Computed values

We ran PBEsol on a (110) slab of zinc blende SiGe (17.7 Å thick hydrogen-passivated film) and found that its theoretical band gap is 0.73 eV. Experiment gives Si0.5Ge0.5 (alloy, amorphous) an optical gap of 1.45 eV (film, hydrogenated a-Si,Ge:H, about 50 at.% Ge, glow discharge, Tauc plot).
We ran HSE06@PBE on an atomically thin sheet of SnGeS2 (space group Pmc2_1) (3-layer-thick film) and found that its theoretical band gap is 1.30 eV.
We ran PBEsol on a slab cut parallel to the (110) plane of HfC (hafnium carbide) (~10 Å thick) and found that its theoretical band gap is 0.00 eV.
We ran r2SCAN+rVV10 on a (10-10) slab of CdI2-type nickel ditelluride (film 10.0 angstroms in thickness) and found that its theoretical band gap is 0.00 eV. Experimentally, bulk NiTe2 (P-3m1) has a band gap of 0 eV (a metal, no gap).
When a (100) slab of SnPb2CGe2 (space group I-4m2) (film 6.2 angstroms in thickness) is calculated with rev-vdW-DF2, the theoretical band gap is 0.00 eV.
When tantalum tungsten nitride (TaW2N3) (space group P-6m2) is calculated with rev-vdW-DF2, the theoretical band gap is 0.00 eV.
We ran HSE06 on a (10-10) slab of hexagonal-diamond germanium (13.9 Å thick hydrogen-passivated film) and found that its theoretical band gap is 1.16 eV.
We ran r2SCAN+rVV10 on Pb4TeSSe2 (space group I4/mmm) and found that its theoretical band gap is 0.31 eV.
When a (110) slab of L10 NiPt (film 13.3 angstroms in thickness) is calculated with PBEsol, the theoretical band gap is 0.00 eV. Experimentally, bulk Pt0.5Ni0.5 (alloy, disordered fcc, Fm-3m) has a band gap of 0 eV (a metal, no gap).
When Hg2SiO4 (space group Fddd) is calculated with LAK, the theoretical band gap is 1.95 eV.
We ran PBE+D3(BJ) on an atomically thin sheet of 3R-molybdenum disulfide (space group R3m) (4-layer-thick film) and found that its theoretical band gap is 0.87 eV.
We ran HSE06 on calcium cadmium oxide (Ca3CdO4) (space group P4/mmm) and found that its theoretical band gap is 3.28 eV.
We ran HSE06@PBE on a (11-20) slab of GaBN2 (space group P3m1) (film 7.2 angstroms in thickness) and found that its theoretical band gap is 3.29 eV.
When a (11-20) slab of KBrF6 (potassium hexafluorobromate) (space group R-3) (film 3.8 angstroms in thickness) is calculated with PBEsol, the theoretical band gap is 3.83 eV.
When BeGa2O4 (space group P21/m) is calculated with HSE06+D4, the theoretical band gap is 4.39 eV.
We ran r2SCAN on Mg4Zn2S3Te3 (space group Cm) and found that its theoretical band gap is 1.71 eV.
We ran LDA on a (0001) slab of β-germanium nitride (space group P6_3/m) (film 6.2 angstroms in thickness) and found that its theoretical band gap is 1.20 eV.
We ran LAK on LaLuO3 (space group P3m1) and found that its theoretical band gap is 4.76 eV. As measured, LaLuO3 (perovskite, Pnma) has an optical gap of 5.6 eV.
When wurtzite-derived zinc silicon nitride is calculated with HSE06@PBE, the theoretical band gap is 4.65 eV.
We ran vdW-DF on a (010) slab of Pd-Ga compound Pd7Ga3 (space group C2/m) (film 4.1 angstroms in thickness) and found that its theoretical band gap is 0.00 eV.
We ran PBE0 on GeHf2O6 (space group C222) and found that its theoretical band gap is 6.70 eV.
We ran HSE06@PBE on a (110) slab of AlN (aluminum nitride) (space group F-43m) (film 6.2 angstroms in thickness) and found that its theoretical band gap is 3.79 eV. Experiment gives bulk AlN (zincblende, F-43m) a band gap of 5.34 eV.
When SnGe2N4 (space group Pm) is calculated with PBEsol, the theoretical band gap is 1.03 eV.
When a slab cut parallel to the (001) plane of Mg-Hg compound MgHg2 (~14 Å thick, indexed on the ordered crystal's axes, outermost Hg replaced by Pb) is calculated with r2SCAN, the theoretical band gap is 0.00 eV.
We ran HSE06@PBE on a (001) slab of scrutinyite-type tin dioxide (film 5.3 angstroms in thickness) and found that its theoretical band gap is 2.39 eV. In the lab, SnO2 (Pbcn) shows a band gap of 3.74 eV (film, optical transmission).
When a (11-20) slab of InGaPSb (space group R3m) (film 8.6 angstroms in thickness) is calculated with LDA, the theoretical band gap is 0.83 eV.
We ran HSE06+D3(BJ)-ATM on a sheet of GaTeCl (space group Pnnm) (2 layers) and found that its theoretical band gap is 3.17 eV.
When a (0001) slab of akimotoite (magnesium metasilicate) (film 9.1 angstroms in thickness) is calculated with HSE06@PBE, the theoretical band gap is 5.57 eV. Measurements on bulk MgSiO3 (enstatite, Pbca) find a band gap of 8.8 eV (300 K, normal-incidence specular reflectance).
When a sheet of SnSSe (space group P2/m) (2 layers) is calculated with PBE0, the theoretical band gap is 2.15 eV. In the lab, SnSSe (alloy, P-3m1) shows a band gap of 1.59 eV (nanostructure, diffuse reflectance).
We ran HSE06 on a (100) slab of ZrGeO4 (zirconium germanate) (space group I-4m2) (film 5.7 angstroms in thickness) and found that its theoretical band gap is 4.31 eV.
We ran PBE on scandium gold germanide (ScAuGe) (space group F-43m) and found that its theoretical band gap is 0.29 eV.
When an atomically thin sheet of Mg4I3Br5 is calculated with HSE06@PBE, the theoretical band gap is 5.01 eV.